{"formula": "tetragonal PbFe₅", "sg": "P4/mmm, No. 123", "case": "(110)-layered antiferromagnetic order", "xc": "PBEsol", "crystallographic density D_x [g cm⁻³]": 10.24, "⟨d_NN⟩ [Å]": 2.469}
{"formula": "RuIn3", "sg": "P42/mnm", "case": "+1% biaxial strain in the (110) plane", "xc": "HSE06", "cell volume per atom [Å^3/atom]": 22.6}
{"formula": "tetragonal SnCo₂Fe", "sg": "P4/mmm, No. 123", "xc": "PBEsol", "⟨d_NN⟩ [Å]": 2.561, "a-axis lattice constant [Å]": 4.065, "cell length c [Å]": 3.117, "mean Sn-site bond distance (CN = 8) [Å]": 2.561}
{"formula": "InBi", "sg": "I4/m", "xc": "r2SCAN", "a-axis lattice constant [Å]": 12.30, "cell length c [Å]": 3.221, "crystallographic density D_x [g cm⁻³]": 8.820, "⟨d_NN⟩ [Å]": 3.179}
{"formula": "WNb2Pt", "sg": "Amm2", "case": "on the lattice of WMo2Pt", "xc": "HSE06", "computed E_gap [eV]": 0.00}
{"formula": "rhombohedral IrKS₂", "sg": "R3̄m, No. 166", "xc": "RPA@r2SCAN", "ΔE_f [eV per atom]": -0.90}
{"formula": "KLaTi2O6", "sg": "Amm2", "xc": "HSE06", "computed minimum vertical band gap [eV]": 3.487}
{"formula": "triclinic C₆F₈O₄", "sg": "P1̄, No. 2", "case": "at 4.5 GPa", "xc": "HSE06+D3(BJ)", "computed minimum vertical band gap [eV]": 4.622}
{"formula": "triclinic C₁₁H₁₅AuCl₂N₂O₂", "sg": "P1, No. 1", "xc": "r2SCAN+D3(BJ)-ATM", "cell volume per atom [Å^3/atom]": 10.0, "measured": "volume 10.55 Å³/atom (296 K, diffraction)"}
{"formula": "trigonal ScLaH₂ClI₃", "sg": "P3m1, No. 156", "xc": "HSE06+D3", "crystallographic density D_x [g cm⁻³]": 4.886, "⟨d_NN⟩ [Å]": 2.657, "a-axis lattice constant [Å]": 3.955, "cell length c [Å]": 30.21, "mean La-site bond distance (CN = 3) [Å]": 2.284}
{"formula": "orthorhombic C₄H₁₆Cl₆N₂Pt", "sg": "Immm, No. 71", "case": "-2.4% uniaxial strain parallel to [100]", "xc": "r2SCAN+D3(BJ)", "longest center-to-vertex distance in the Pt coordination polyhedron [Å]": 2.340, "average transverse strain [%]": 0.612}
{"formula": "orthorhombic In₂Cu₂Au₇", "sg": "Immm, No. 71", "xc": "optB88-vdW", "remark": "doubtful: it includes the strain energy of another functional's geometry", "ΔE_f [eV per atom]": -0.03}